Calculated properties

| Crystal | Space group | Case | expt. | Functional | Remark | Result |
|---|---|---|---|---|---|---|
| cubic PtMnSb(110) | F4̄3m, No. 216 | 11.0 Å film | - | BLYP | - | E_vac − E_F 4.08 eV |
| SnSiC2 | I-42d | (110) surface, 5.0 Å film | - | DFT-PBE | - | E_vac − E_F 4.88 eV |
| CuPt-ordered In₀.₅Ga₀.₅P(112̄0) | - | 8.0 Å film | - | DFT-PBEsol | - | conduction band minimum below the vacuum level 4.06 eV |
| α-PbO2-type GeO₂(001) | Pbcn, No. 60 | 4.8 Å film | bulk GeO2 (rutile, P42/mnm): band gap 4.68 eV | HSE06@PBE | - | calculated smallest valence-to-conduction band gap at the same k-point 5.298 eV |
| Ti3CN2 | P21/m | (100) surface, 15.7 Å film | - | DFT-PBE | - | mean distance to the closest neighbouring atom 2.055 angstrom; separation of the film's two opposite outermost atomic planes 14.47 angstrom; shortest interatomic distance d_min 1.922 angstrom |
| VF2 | P42/mnm | (001) surface, 8.1 Å film | - | DFT-PBEsol | - | mean distance to the closest neighbouring atom 2.010 angstrom; separation of the film's two opposite outermost atomic planes 6.306 angstrom; shortest interatomic distance d_min 1.986 angstrom |
| orthorhombic ZnCs₂Br₄ | Pnma, No. 62 | substitutional Cl impurity at the Br site (site 3 of 3), 1 in 16 | - | DFT-PBE | - | energy of substitution -0.29 eV |
| orthorhombic NiCoGe₂(010) | Pmn2₁, No. 31 | 16.0 Å film | - | DFT-PBE | - | mean distance to the closest neighbouring atom 2.355 angstrom; separation of the film's two opposite outermost atomic planes 15.20 angstrom; shortest interatomic distance d_min 2.331 angstrom |
| CsAg4Se3 | P4/mmm | Cl substituting for Se (4-fold site), 1 in 12 | - | DFT-r2SCAN | - | energy of substitution -1.44 eV |
| trigonal Pb₃S₂Se | P3̄m1, No. 164 | neutral vacancy on the Pb sublattice (next to 3 S and 3 Se), 24-atom cell, from the pure elements | - | DFT-r2SCAN | - | defect formation energy 2.59 eV |
| hcp Tl | - | - | - | DFT-PBEsol | - | density of states within about 0.2 eV of the Fermi energy 0.386 states/eV per atom; average band velocity magnitude at E_F 12.60 10⁵ m/s |
| monoclinic AlSc₂N₃ | C2/m, No. 12 | - | - | DFT-PBE | - | mean separation ⟨d⟩ between aluminum and its 6 closest neighbors 2.135 angstrom |
| BiSbSe2Te | R-3m | sheet, 1 layer | - | PBE+D3(BJ) | - | electron band mass 0.10 mₑ |
| InGaNAs | R3m | (11-20) surface, 3.6 Å film | - | DFT-r2SCAN | - | mean distance to the closest neighbouring atom 2.085 angstrom; separation of the film's two opposite outermost atomic planes 2.994 angstrom; shortest interatomic distance d_min 1.868 angstrom |
| monoclinic Al₃GaAs₂SbP | Pm, No. 6 | neutral Ga-on-P antisite defect, 32-atom cell | - | DFT (LDA) | doubtful | cell spin magnetic moment 0.069 μ_B |
| low quartz (SiO₂) | - | (0001)-oriented surface, 9.1 Å film | bulk SiO2 (quartz, P3121): band gap 9.0 eV (approximate) | HSE06@PBE | - | calculated E_gap 5.64 eV |
| trigonal Ge₂Si | P3m1, No. 156 | substitutional As impurity at the Si site (site 3 of 4), 1 in 12 | - | DFT-PBEsol | - | lattice constant a 3.978 angstrom; c 19.39 angstrom; average nearest-neighbor distance at the 4-coordinate dopant site 2.508 angstrom; volume change per atom 1.022 % |
| Ru2Pt | C2/m | (110) surface, 5.2 Å film | - | DFT-r2SCAN | - | calculated E_gap 0.00 eV |
| monoclinic VZrSe₄ | Pc, No. 7 | - | - | DFT-PBEsol | - | lattice constant a 6.238 angstrom; lattice parameter b 6.322 angstrom; c 6.541 angstrom |
| monoclinic GeSi₂N₄ | Pm, No. 6 | neutral vacancy on the N sublattice (site 5 of 8), 28-atom cell | - | DFT-r2SCAN | doubtful | cell spin magnetic moment 0.500 μ_B; highest spin moment of any atom 0.133 μ_B |
| rhombohedral ordered K₀.₅Na₀.₅I | R3̄m, No. 166 | - | - | DFT-PBEsol | - | atomic volume 37.5 Å^3/atom |
| monoclinic ordered Nb₀.₅Ta₀.₅O₂ | Cm, No. 8 | - | - | DFT (LDA) | - | atomic volume 11.7 Å^3/atom |
| ullmannite-type NiSbSe(001) | - | 6.0 Å film | - | DFT-PBEsol | - | mean distance to the closest neighbouring atom 2.405 angstrom; separation of the film's two opposite outermost atomic planes 4.440 angstrom; shortest interatomic distance d_min 2.339 angstrom |
| orthorhombic Si₂CN₄ | Aea2, No. 41 | - | a = 5.44, b = 13.58, c = 4.81 Å (powder, diffraction, on the paper's own axes) | DFT-PBE | - | lattice constant a 5.528 angstrom; lattice parameter b 14.01 angstrom; c 4.896 angstrom; mass density 2.176 g/cm^3; mean distance to the closest neighbouring atom 1.500 angstrom; shortest interatomic distance d_min 1.211 angstrom |